DFT results

## trigonal Sn7Nb10 (space group P-31m)
r²SCAN+SOC results
density of states within about 0.4 eV of the Fermi level: 0.603 states/eV per atom

## HgB2C8N8 (space group P-3m1), at 1 GPa
HSE06+D3 results
calculated band gap: 6.4 eV

## Zr3VMoC5 (space group Cm)
HSE06 results
volume: 11 Å³/atom

## ZnIn2Se4 (space group R3m), +3% biaxial strain in the (0001) plane, other dimensions held
HSE06+D3 results
calculated smallest direct gap: 0.663 eV
energy relative to the unstrained cell: 16.96 meV/atom
mean in-plane stress, positive in tension: 3.383 GPa
experiment: unstrained ZnIn2Se4 (alloy, I-42m): smallest direct gap = 1.82 eV

## orthorhombic GaHgTiMg (space group Pmmm)
rMS-RPBEl results
volume: 18 Å³/atom

## cubic ZrSi5N8 (space group F-43m)
GGA-PBEsol results
density: 4.431 g/cm³
mean distance to the nearest neighbour: 1.860 Å
lattice constant a: 8.017 Å
mean distance from the Zr site to its 4 nearest neighbours: 1.976 Å

## tetragonal InAlAu2Ti2 (space group P-4m2)
HSEsol+SOC results
elastic Debye temperature: 321.9 K

## CrCoPt6 (space group P4mm), +2% biaxial strain in the (001) plane, other dimensions held
r²SCAN results
calculated band gap: 0.0 eV

## triclinic C4H6Cl10Si4 (space group P-1), under an applied pressure of 4 GPa
LDA results
hole mass (harmonic mean over directions): 1.591 m_e

## orthorhombic LiNa3O4 (space group Amm2)
GGA-PBEsol results
volume: 14 Å³/atom

## tetragonal Al4CoRu2 (space group P4/mmm)
MACE-MPA-0 (machine-learned potential) results
elastic constant C44: 86.28 GPa
Poisson's ratio (Hill average): 0.292
longitudinal speed of sound in a polycrystal: 6.705 km/s
transverse speed of sound in a polycrystal: 3.635 km/s
elastic Debye temperature: 497.0 K

## monoclinic Bi2Sn2InTl (space group Cm)
mBEEF results
calculated band gap: 0.0 eV

## hexagonal Ni3Pt2Y3 (space group P-62m)
r²SCAN results
volume: 18 Å³/atom

## tetragonal Cd2MgS2Se (space group I4mm)
HSE06 results
calculated band gap: 1.1 eV

## Nb4Al2BC (space group P312)
GGA-PBEsol results
volume: 15 Å³/atom

## monoclinic TiZrHf4N4O6 (space group Cm), under an applied pressure of 4 GPa
PET-MAD-S 1.6 (machine-learned potential) results
volume: 13 Å³/atom

## trigonal VTiS2 (space group P-3m1)
r²SCAN-L results
density of states within about 0.4 eV of the Fermi level: 0.765 states/eV per atom

## Li7BiO6 (space group R3)
GGA-PBEsol results
mean electron effective mass: 0.73 m_e

## monoclinic MnHgSSe (space group Cm)
PBEsol+DMFT results
largest lasting moment of a d shell in the paramagnet: 4.581 μB
largest instantaneous moment of a d shell: 4.618 μB

## trigonal Fe4MoTa (space group P-3m1), ε_biax = +2.4% in the (0001) plane, all other strains zero
r²SCAN results
net magnetic moment: 1.5 μB/atom

## Pb2TiO4 (space group I4/mmm), at 6 GPa
r²SCAN results
volume: 14 Å³/atom

## tetragonal Mn2AgSbTe4 (space group I-42m), constrained to the AgCu2SbTe4 lattice
r²SCAN results
density of states within about 0.2 eV of the Fermi level: 0.247 states/eV per atom
spin polarisation near the Fermi level: -8.54 %
largest spin moment on one atom: 4.322 μB

## monoclinic Ni5Pd (space group C2/m), FM ordering
GGA-PBEsol results
volume: 11 Å³/atom

## orthorhombic Al3Co5 (space group Cmmm)
r²SCAN results
density of states within about 0.2 eV of the Fermi level: 0.254 states/eV per atom
spin polarisation near the Fermi level: 44.95 %
largest spin moment on one atom: 2.165 μB

## monoclinic CoBr3 (space group C2/m)
LDA results
shear modulus (Hill average): 16.79 GPa
Young's modulus (Hill average): 42.91 GPa
Poisson's ratio (Hill average): 0.278

## triclinic Sb4Ta2O11 (space group P-1), +3% (001) biaxial strain
MACE-MPA-0+D3(BJ) (machine-learned potential) results
energy relative to the unstrained cell: 12.76 meV/atom
mean in-plane stress, positive in tension: 3.820 GPa

## tetragonal InFe2Ti (space group P4/mmm), UUDD spin arrangement
LDA results
net magnetic moment: 0.0 μB/atom

## rhombohedral NbZrRuN2 (space group R3m), uniaxially strained by -1% along [0001]
rSCAN results
density of states within about 0.2 eV of the Fermi level: 0.560 states/eV per atom

## fergusonite TaLuO4 (space group C2/c), +1% (100) biaxial strain
HSE06 results
calculated band gap: 5.7 eV

## triclinic CH3N3O2Se (space group P-1), under an applied pressure of 4 GPa
r²SCAN+D3(BJ) results
volume: 10 Å³/atom

## trigonal TiTa3C2Ge2 (space group P3m1)
PBEsol+DMFT results
largest lasting moment of a d shell in the paramagnet: 0.104 μB
largest instantaneous moment of a d shell: 1.563 μB
mass enhancement of the quasiparticles: 1.037

## hexagonal NbB2 (space group P6/mmm), constrained to the CrB2 lattice
LDA results
calculated band gap: 0.0 eV
experiment: unstrained NbB2 (AlB2 type, P6/mmm): band gap = 0 eV (a metal, no gap)